Bi$_4$Te (P$\bar{3}$m1); r²SCAN+rVV10; volume: 34.7 A^3/atom
Cs2MgSb (R3m); r2SCAN meta-GGA; volume: 56.9 A^3/atom
CdInGeAsSeBr$_2$ (P3m1); r²SCANh; volume: 29.0 A^3/atom
hafnium tungstate (HfW$_2$O$_8$) (Cmmm); r²SCAN+rVV10; volume: 14.4 A^3/atom
Zn$_4$Sn$_2$SeS$_3$Cl$_8$ (P2/c); r2SCAN meta-GGA; volume: 26.3 A^3/atom
La$_7$BiP$_3$S$_3$ (R3); r2SCAN meta-GGA; volume: 28.1 A^3/atom
W$_7$Te$_6$S$_8$ (P$\bar{6}$); r²SCAN+rVV10; volume: 22.5 A^3/atom
ordered ZnSe$_{0.25}$S$_{0.75}$ (P$\bar{4}$3m); HSE06 hybrid DFT; volume: 20.7 A^3/atom
Hg$_2$Ni$_3$O$_8$ (C2/m); r²SCAN+U+rVV10; volume: 11.0 A^3/atom
LiSr4CeCd4P7 (R3m); r2SCAN meta-GGA; volume: 24.4 A^3/atom
Zn$_3$InAlO$_6$ (R3m); r2SCAN meta-GGA; volume: 11.4 A^3/atom
W$_2$MoS$_6$ (P6$_3$/mcm); r²SCAN+rVV10; volume: 18.3 A^3/atom
HfNb$_2$S$_9$ (P2$_1$/m), without spin polarization; vdW-DF-cx; volume: 18.2 A^3/atom
CsCr$_3$S$_3$ (Fmmm); r2SCAN meta-GGA; volume: 24.4 A^3/atom
barium metaniobate (BaNb$_2$O$_6$) (R3m); r2SCAN meta-GGA; volume: 14.4 A^3/atom; vs measured: BaNb2O6 (P21/c): volume 13.86 Å³/atom (diffraction)
MgInBr$_3$ (R$\bar{3}$); r²SCAN+rVV10; volume: 31.5 A^3/atom; vs measured: MgInBr3 (Pnma): volume 28.69 Å³/atom (diffraction)
Be$_2$AlAsSe$_2$ (Cmc2$_1$); HSE06 hybrid DFT; volume: 18.9 A^3/atom
Cu$_3$ZnGa$_3$ (R3m); r2SCAN meta-GGA; volume: 14.1 A^3/atom
TiNb3Zn (P4mm); r2SCAN meta-GGA; volume: 17.0 A^3/atom
CsSbO$_3$ (R$\bar{3}$); r2SCAN meta-GGA; volume: 19.9 A^3/atom
Li2PdAg2 (R-3m); r2SCAN meta-GGA; volume: 15.4 A^3/atom
AcSb$_2$ (C2/m); r²SCAN+rVV10; volume: 32.5 A^3/atom
ErHf$_3$Ru$_4$ (Im$\bar{3}$m); r2SCAN meta-GGA; volume: 17.2 A^3/atom
Sm$_6$OsO$_{12}$ (R$\bar{3}$); r2SCAN meta-GGA; volume: 14.5 A^3/atom
NaMgScTeSe2 (R3m); r2SCAN meta-GGA; volume: 26.0 A^3/atom
RbIrNbO$_6$ (Cm); r2SCAN meta-GGA; volume: 15.3 A^3/atom
ordered In$_{0.5}$Ga$_{0.5}$S (P6$_3$mc); r²SCAN+rVV10; volume: 23.9 A^3/atom
MgZn2BeO4 (I-42m); r2SCAN meta-GGA; volume: 10.3 A^3/atom
TiMo$_2$Te$_6$ (Cm); r²SCAN+rVV10; volume: 26.0 A^3/atom
GeSbSe (P222$_1$); r²SCAN+D4; volume: 29.2 A^3/atom
nitrosonium tetrafluoroborate ((NO)(BF$_4$)) (Pnma); r²SCAN+rVV10; volume: 11.3 A^3/atom
CoNi2Si6 (Immm); r2SCAN meta-GGA; volume: 12.7 A^3/atom